We ran WC on ordered In₀.₂₅Ga₀.₂₅Al₀.₅Sb [P222] and found that its density of states within about 0.2 eV of the Fermi level is 0.371 states/eV per atom.

When Na₂GaBO₄ [I-4] is calculated with SevenNet-l3i5 (machine-learned potential), the formation energy is -2.01 eV per atom.

When U₂Rh₂Sn [P4/mbm] (+3% biaxial strain parallel to (001)) is calculated with PBEsol, the spin polarisation near the Fermi level is 60.97 %, the largest spin moment on one atom is 1.140 μB, the energy relative to the unstrained cell is 15.67 meV/atom and the mean in-plane stress, positive in tension is 4.262 GPa. Experimentally, unstrained U2Rh2Sn (P4/mbm) has an ordered moment of 0.5 μB (single crystal, for U, single-crystal neutron diffraction).

We ran HSE06+D3(BJ) on ordered Hf₀.₇₅Ti₀.₂₅S₀.₅Se₁.₅ [C2/m] (remark: doubtful: it includes the strain energy of another functional's geometry) and found that its formation energy is -1.54 eV per atom.

We ran PBEsol on Hf₂OCl₅ [I4/mmm] (under biaxial strain of +2% in the (001) plane, other dimensions fixed) and found that its density of states within about 0.2 eV of the Fermi level is 0.336 states/eV per atom, its energy relative to the unstrained cell is 10.07 meV/atom and its mean in-plane stress, positive in tension is 2.947 GPa.

We ran WC on RbCdBiBr₆ [P312] (constrained to the CsCdBiBr₆ lattice) (remark: doubtful: it relaxed to a cell whose proportions differ from the given one's by over 8%) and found that its shear modulus (Hill average) is 4.53 GPa and its elastic constant C44 is 4.48 GPa.

We ran PBEsol on CdO [Pm-3m] (at a pressure of 6 GPa) and found that its density of states within about 0.2 eV of the Fermi level is 0.270 states/eV per atom and its mean Fermi velocity is 1.604 10⁵ m/s.

We ran rev-vdW-DF2 on MgGeO₃ [P4mm] and found that its lowest optical phonon at the zone centre (negative if imaginary) is -68.35 cm⁻¹.